Experimentally, CuTaS3 (Pnma) has an optical gap of 1.0 eV (roughly, at an unstated temperature, by diffuse reflectance, on a powder). We ran DFT (PBEsol) on CuTaS3 (Amm2) and found that its theoretical bandgap energy is 0.00 eV.
We ran PET-OMat-S (machine-learned potential) on ordered CdS0.5Se0.5 (P4/mmm) (pressurized to 2 GPa) and found that its average volume per atom is 21.7 Å3/atom.